compound & symmetry & system & functional & remark & result & measured \\
\hline
Ba4PbBi2SnO12 & R-3 & - & r2SCAN & - & reflectance difference between polarizations at 555 nm 3 points & - \\
rhombohedral Li$_4$RuGa$_2$ & R-3m & - & r2SCAN, Reuss's bound at 300 K & - & B$_R$ (300 K, r2SCAN) 23.7 GPa & - \\
rhombohedral ZnPdO$_3$ & R3c & - & r2SCAN+rVV10 & - & magnetization M 0.00 μB per atom & - \\
triclinic MnCd$_2$In$_4$Pb$_2$ & P-1 & - & r2SCAN & - & formation enthalpy 0.04 eV atom⁻¹ & - \\
rhombohedral Ta$_2$V$_3$Ge & R-3m & - & r2SCAN & - & G 84 GPa; E-modulus 222 GPa & - \\
cubic Tl$_3$AsTe$_3$ (111) surface & P2$_1$3 & - & r2SCAN+rVV10 & - & surface energy σ 0.32 J m-2 & - \\
tetragonal CaZn$_{10}$In (310) surface & I4$_1$/amd & - & r2SCAN & - & surface energy σ 0.84 J m-2 & - \\
orthorhombic Sc$_2$Se$_3$ & Fddd & temperature: 900, bands: hse06, carriers: electrons, doping: 19 & AMSET without the carriers' screening of phonons (r2SCAN's bands fitted to HSE06's, with spin-orbit coupling) & - & S (AMSET, n$_e$ = 10¹⁹ cm⁻³, T = 900 K) -447 μV K⁻¹; AMSET-calculated power factor (PF) at 900 K, maximised over electron concentration 14.3 μW/(cm K²); maximum n-type power factor along the best axis at 900 K (AMSET) 17.3 μW/(cm K²); AMSET n-type PF_best/PF_worst at 900 K and the optimal doping for the best axis 1.4; peak n-type ZT at 900 K with an assumed lattice thermal conductivity 0.82 & - \\
tetragonal AgHgCd & I4mm & - & r2SCAN+rVV10 & - & ω$_p$,a 8.36 eV; ω$_p$,b 8.36 eV; unscreened plasma frequency along c 7.97 eV; free-carrier plasma frequency along the direction where it is highest 8.36 eV & - \\
tetragonal Ag$_2$CdGeTe$_4$ (001) surface & I-4 & - & r2SCAN+rVV10 & may be polar & surface energy σ 0.50 J m-2 & - \\
Pb3Ta4O13 & R3m & - & r2SCAN & - & mass density 8.71 g cm⁻³; ΔE vs. competing phases 13 meV atom⁻¹; cohesive energy per atom 6.46 eV atom⁻¹ & - \\
antiperovskite Mn$_3$NiN & Pm-3m & double counting: fixed, bands: r2scan, kelvin: 600 & r2SCAN+DMFT at 600 K with a fixed double counting, paramagnetic, with an assumed rate for phonons & - & DMFT-calculated specific electrical resistance at 600 K 191 μΩ-cm; paramagnetic DMFT Seebeck coefficient at 600 K 2 μV K⁻¹ & - \\
cubic Tl$_3$TaSe$_4$ & I-43m & - & r2SCAN+rVV10 & - & volume per atom 30.5 Å3/atom & - \\
triclinic LiMg$_{11}$HgAu$_5$Al$_6$O$_{24}$ & P-1 & - & r2SCAN+rVV10 & - & mass density 6.82 g cm⁻³; ΔE vs. competing phases 43 meV atom⁻¹ & - \\
cubic HfW$_2$O$_8$ & P2$_1$3 & - & r2SCAN & - & static dielectric constant κ 10.3 & - \\
rhombohedral ordered Sn$_{0.25}$Ge$_{0.75}$Te & R3m & - & r2SCAN+rVV10 & - & G 24 GPa; E-modulus 59 GPa & Sn0.25Ge0.75Te (alloy, R3m): shear modulus 16.5 GPa (resonant ultrasound spectroscopy at room temperature), Young's modulus 42.9 GPa (resonant ultrasound spectroscopy at room temperature) \\